Simulation summary

## PtAs (space group P63/mmc), (20-21) surface
r²SCAN results
surface energy: 0.5 J/m²

## Y10Sn3Te3 (space group P-62m, #189)
r²SCAN results
volume: 28 Å³ per atom

## Hf3ZrO (space group C2/m, #12), (001) face
RPBE results
adsorption energy of whole NH3 in RPBE: -0.73 eV

## RbCdAuS2 (space group Pcca, #54), (012) face
r²SCAN results
surface energy: 0.4 J/m²

## Ca3Pt2 (space group R-3)
r²SCAN results
formation energy: -0.9 eV per atom

## TiTaSi (space group I4/mmm, #139)
r²SCAN results
calculated band gap: 0.0 eV

## SmPd2Ga (space group Pnma, #62), (101) face
the study of a molecule's splitting in DFT (r²SCAN, on a path from the gas that only a learned potential relaxed) results
remark: on (101)
barrier to splitting gaseous H2S in r2SCAN: 0.00 eV

## ordered W0.8125Mo0.1875 (space group Amm2, #38)
r²SCAN results
density: 17.52 g/cm³
energy above competing phases: 3 meV/atom
cohesive energy: 7.53 eV/atom
states at Fermi level: 0.38 per eV per atom

## SiSe2 (space group Ibam, #72), (130) face
r²SCAN+rVV10 results
surface energy: 0.1 J/m²

## Al2SiTe (space group I-42d), interstitial Fe
the study of a defect (r²SCAN, against HSE06's band edges) results
defect's formation energy in mid-gap, under the growth that favours it: 2.69 eV
interstitial's formation energy in mid-gap, from its element: 1.70 eV

## Ag8Al7HfTe16 (space group I-4, #82)
HSEsol results
formation energy: -0.4 eV per atom

## zircon-type NdVO4
r²SCAN+rVV10 results
volume: 14 Å³ per atom
measured: volume = 14.39 Å³/atom (diffraction)

## Hf2V2C3 (space group R-3m, #166)
r²SCAN results
net magnetic moment: 0.0 μB per atom

## Sr3Fe2TeO9 (space group P-3m1)
r²SCAN results
bulk modulus: 150 GPa

## SrRu2O6 (space group P-31m, #162), neutral oxygen vacancy (V(O))
r²SCAN results
change of the net moment by a vacancy: 0.00 μB

## Zr2Rh3Pd3 (space group Pmmm, #47), (112) face
r²SCAN results
adsorption energy of H2O by r2SCAN: -0.88 eV
adsorption energy of NH3 by r2SCAN: -1.18 eV
adsorption energy of H2O less that of NH3 by r2SCAN: 0.298 eV